{"compound": "silver perrhenate", "space_group": "I41/a, #88", "method": "LAK", "theoretical E_gap [eV]": 2.15}
{"compound": "sinoite (disilicon dinitride oxide)", "system": "(110) surface plane, 9.4 Å slab", "method": "PBEsol", "theoretical E_gap [eV]": 3.64}
{"compound": "rock salt barium sulfide", "method": "PBE", "theoretical E_gap [eV]": 2.17, "experiment": "band gap 3.78 eV (rock salt, indirect)"}
{"compound": "BN", "space_group": "F-43m", "method": "PBE0@PBE", "theoretical E_gap [eV]": 6.51, "experiment": "band gap 6.4 eV (zincblende, 300 K)"}
{"compound": "VReS4", "system": "sheet", "method": "HSE06", "theoretical E_gap [eV]": 1.73}
{"compound": "HfPtSe4", "system": "free-standing 2D crystal", "method": "PW91", "theoretical E_gap [eV]": 0.69}
{"compound": "ordered InGa0.5Al1.5PN2", "space_group": "P1, #1", "method": "HSE06@PBE", "theoretical E_gap [eV]": 2.29}
{"compound": "SrAl4", "system": "(100)-cut slab, thickness: approx. 11 Å", "method": "PBEsol", "theoretical E_gap [eV]": 0.00}
{"compound": "(10-10)-oriented magnesium telluride surface", "space_group": "P6422, #181", "system": "6.5 Å slab", "method": "HSE06@PBE", "theoretical E_gap [eV]": 2.68, "experiment": "bulk MgTe (F-43m): band gap 3.67 eV (2 K)"}
{"compound": "In9Al2GaTe3Se9", "space_group": "P31m, #157", "method": "PBE+D3(BJ)", "theoretical E_gap [eV]": 0.21}
{"compound": "wurtzite GaAs", "space_group": "P63mc", "system": "(11-20) surface, 8.1 Å film", "method": "HSE06@PBE", "theoretical E_gap [eV]": 1.96, "experiment": "bulk GaAs (F-43m): band gap 1.43 eV (bulk)"}
{"compound": "(010)-oriented Ge3SSeTe surface", "space_group": "Cm, #8", "system": "6.0 Å slab", "method": "HSE06", "theoretical E_gap [eV]": 1.31}
{"compound": "Sn2GePb", "space_group": "C2, #5", "method": "PBE", "theoretical E_gap [eV]": 0.00}
{"compound": "BiSbS3", "space_group": "R3m, #160", "system": "free-standing 2D crystal, 2-layer slab", "method": "HSE06@PBE", "theoretical E_gap [eV]": 1.07}
{"compound": "ordered Hf0.25Zr0.75Si0.75Ge0.25", "space_group": "Pm, #6", "method": "SCAN", "theoretical E_gap [eV]": 0.00}
{"compound": "PbF2", "space_group": "Fm-3m", "system": "(111) surface, 10.2 Å film", "method": "HSE06@PBE", "theoretical E_gap [eV]": 5.56, "experiment": "bulk PbF2 (Fm-3m): band gap 5.84 eV (298 K, reflectance)"}
{"compound": "(10-10)-oriented Rb2LiRhCl6 surface", "space_group": "P-3m1, #164", "system": "17.9 Å slab", "method": "PBE0@PBE", "theoretical E_gap [eV]": 4.13}
{"compound": "(0001)-oriented hexagonal close-packed lanthanum surface", "system": "14.9 Å slab", "method": "rev-vdW-DF2", "theoretical E_gap [eV]": 0.00, "experiment": "bulk La (fcc, Fm-3m): band gap 0 eV (a metal, no gap)"}
{"compound": "beta-NaFeO2-type zinc germanium nitride", "method": "GLLB-SC", "theoretical E_gap [eV]": 3.25, "experiment": "band gap 3.2 eV"}
{"compound": "SbVC2", "space_group": "R3m, #160", "system": "free-standing 2D crystal, 4-layer slab", "method": "PBE+D3(BJ)", "theoretical E_gap [eV]": 0.00}
{"compound": "diamond cubic Si", "space_group": "Fd-3m", "system": "(111) surface, 19.0 Å film, hydrogen-capped", "method": "PBE", "theoretical E_gap [eV]": 0.86, "experiment": "bulk Si (adamantine, Fd-3m): band gap 1.12 eV (300 K)"}
{"compound": "CsCNS", "space_group": "Pnma", "system": "(100) surface, 11.9 Å film", "method": "PBEsol", "theoretical E_gap [eV]": 4.27}
{"compound": "(100)-oriented LiBGeO4 surface", "space_group": "I-4, #82", "system": "11.4 Å slab", "method": "HSE06@PBE", "theoretical E_gap [eV]": 5.19}
{"compound": "AlInO3", "space_group": "R3c", "system": "(11-20) surface, 7.8 Å film", "method": "PBE", "theoretical E_gap [eV]": 1.69}
{"compound": "Sc3InGa2N6", "space_group": "P3m1", "method": "PBEsol0", "theoretical E_gap [eV]": 3.03}
{"compound": "Zr2HfTiO8", "space_group": "Immm", "method": "GW (G₀W₀@PBE)", "theoretical E_gap [eV]": 4.20}
{"compound": "ordered Zn0.25Cd0.75O", "space_group": "P-43m, #215", "method": "PBEsol", "theoretical E_gap [eV]": 0.00, "experiment": "Zn0.25Cd0.75O (alloy, Fm-3m): optical gap 2.8 eV"}
{"compound": "ordered Cd0.5Hg0.5Se0.5Te0.5", "space_group": "R3m, #160", "method": "AM05", "theoretical E_gap [eV]": 0.00}
{"compound": "stishovite (SiO2)", "space_group": "P42/mnm", "system": "(001) surface, 4.0 Å film", "method": "PBE", "theoretical E_gap [eV]": 1.96, "experiment": "bulk SiO2 (P42/mnm): optical gap 8.75 eV (single crystal, 290 K, optical absorption threshold)"}
{"compound": "akimotoite (magnesium metasilicate)", "space_group": "R-3, #148", "system": "(11-20) surface plane, 4.7 Å slab", "method": "HSE06@PBE", "theoretical E_gap [eV]": 5.67, "experiment": "bulk MgSiO3 (enstatite, Pbca): band gap 8.8 eV (300 K, normal-incidence specular reflectance)"}
{"compound": "ordered W0.5Mo0.5O3", "space_group": "Amm2, #38", "method": "HSE06@PBE", "theoretical E_gap [eV]": 1.81}
{"compound": "alpha-quartz GeO2", "space_group": "P3121", "method": "LDA", "theoretical E_gap [eV]": 3.42, "experiment": "band gap 6.6 eV (hexagonal, quartz type)"}